zinc-blende AlP (F-43m), -1% equibiaxial strain in (001) by PBE+D3 -> harmonic mean of the directional hole effective masses 0.354 m₀, energy difference ΔE with respect to the unstrained lattice 1.660 meV per atom, average in-plane normal stress (+ tensile, − compressive) -1.306 GPa
layered CoLiO2, +1.2% equibiaxial strain in (0001) by DFT (PBEsol) (remark: without LO-TO splitting) -> highest Γ-point phonon frequency 577 cm^-1; vs experimental value: unstrained CoLiO2 (rhombohedral layered, R-3m): highest zone-centre phonon = 595 cm⁻¹ (Raman spectroscopy)
Pt7Sb (Fm-3m) by vdW-DF2 -> DOS near E_F (about ±0.2 eV) 1.307 states/eV per atom
ZnBeS2 (P3m1) by DFT (PBEsol) -> harmonic mean of the directional hole effective masses 0.548 m₀, Voigt–Reuss–Hill shear modulus 44.37 GPa, E_Hill 113.4 GPa, stiffness matrix element C11 141.9 GPa, stiffness matrix element C12 56.76 GPa
PbAu3 (Pm-3m) by vdW-DF -> computed electronic band gap 0.0 eV
marcasite-type RuAs2, +1% equibiaxial strain in (001) by GW (G₀W₀@PBEsol) -> computed electronic band gap 0.8 eV; vs experimental value: unstrained RuAs2 (Pnnm): optical gap = 0.8 eV (powder, 295 K, approximate, diffuse reflectance)
SrAlGeH (P3m1), +1% biaxial strain in the (0001) plane by DFT (PBEsol) -> ε_zz (z normal to the (0001) plane) -0.759 %
zinc-blende GaP, -1% equibiaxial strain in (001) by DFT (PBEsol) -> harmonic mean of the directional hole effective masses 0.209 m₀, Voigt–Reuss–Hill shear modulus 53.40 GPa, E_Hill 133.6 GPa, energy difference ΔE with respect to the unstrained lattice 1.906 meV per atom, average in-plane normal stress (+ tensile, − compressive) -1.465 GPa; vs experimental value: unstrained GaP (F-43m): hole mass = 0.6 m_e (weighted average), Young's modulus = 140 GPa; unstrained GaP (zincblende, F-43m): shear modulus = 58 GPa (isotropic polycrystal average)
SiRuGe (P4/nmm) by r2SCAN meta-GGA -> lowest Γ-point phonon frequency excluding acoustic modes (imaginary reported as negative) 116.5 cm^-1
GeO2 (I41/amd) by DFT (PBE) -> volume 11 Å^3/atom; vs experimental value: GeO2 (P42/mnm): volume = 9.20 Å³/atom (diffraction)
zinc-blende GaAs, +3% equibiaxial strain in (001) by PBE+SOC (remark: doubtful: the gap is so narrow that the bands may be crossed or inverted) -> computed lowest direct band-gap energy E_dir 0.035 eV; vs experimental value: unstrained GaAs (zincblende, F-43m): band gap = 1.42 eV (298 K)
Cu3Au-type PbPd3 by DFT (PBEsol) -> cell length a 4.038 Å, volumetric mass density 13.28 g/cc, average nearest-neighbor distance 2.855 Å; vs experimental value: a = 4.02 Å (synthetic), density = 13.32 g/cm³ (synthetic)
delta′-NbN (P63/mmc), +2% equibiaxial strain in (0001) by r2SCAN meta-GGA -> computed electronic band gap 0.0 eV; vs experimental value: unstrained NbN (Fm-3m): band gap = 0 eV (a metal, no gap)
Sr4TeSe3 (Pm-3m) by DFT (PBEsol) -> volumetric mass density 4.704 g/cc, average nearest-neighbor distance 3.160 Å, cell length a 6.320 Å, mean bond length at the Se site for 6-fold coordination 3.160 Å, mean bond length at the Te site for 6-fold coordination 3.160 Å
pretulite (ScPO4) by rev-vdW-DF2 -> computed lowest direct band-gap energy E_dir 4.842 eV
GaLiSb (P63/mmc) by PET-OMAD-S (machine-learned potential) -> volume 20 Å^3/atom
Al2GaP2N (Cm) by r2SCAN+D3(BJ) (remark: doubtful: it includes the strain energy of another functional's geometry) -> formation energy from the elements -0.7 eV per atom
rock-salt ScAs (Fm-3m), +2.4% equibiaxial strain in (001) by r2SCAN meta-GGA -> volume 21 Å^3/atom; vs experimental value: unstrained ScAs (Fm-3m): volume = 20.39 Å³/atom (diffraction)
B2 AlCo (Pm-3m) by vdW-DF-cx -> DOS near E_F (about ±0.2 eV) 0.427 states/eV per atom, average Fermi velocity 3.184 10⁵ m/s, unscreened plasma energy averaged over polarisation directions 4.017 eV, orientation-averaged ρλ product 17.16 10⁻¹⁶ Ω m²
TiSiC2 (R3m), +1.5% equibiaxial strain in (0001) by PBEsol on HSE06 bands with spin–orbit coupling -> isotropically averaged hole mobility (T = 300 K) 52.16 cm²/Vs, mean in-plane hole mobility at 300 K (plane of strain) 36.34 cm²/Vs, μ_p normal to the strained plane at 300 K 83.78 cm²/Vs
CaSi2 (Fm-3m) by DFT (PBEsol) -> computed electronic band gap 0.0 eV; vs experimental value: CaSi2 (Cc type, tetragonal): band gap = 0 eV (a metal, no gap)
rock-salt MgSe (Fm-3m), external pressure of 3 GPa by PW91 -> volume 20 Å^3/atom
NaI (Fm-3m), external pressure of 1.5 GPa by DFT (PBEsol) -> bulk modulus 25 GPa; vs experimental value: NaI (NaCl structure, Fm-3m) at ambient pressure: bulk modulus = 15.1 GPa (298 K, adiabatic)
HfTiCP (P3m1) by DFT (PBEsol) -> orientation-averaged ρλ product 12.65 10⁻¹⁶ Ω m², ρλ figure of merit for basal-plane transport 11.38 10⁻¹⁶ Ω m², ρλ product along [001] 16.30 10⁻¹⁶ Ω m², Poisson's ratio ν_H in the Hill approximation 0.346, v_L (polycrystal) 5.697 km/s, speed of sound (shear waves, polycrystal) 2.762 km/s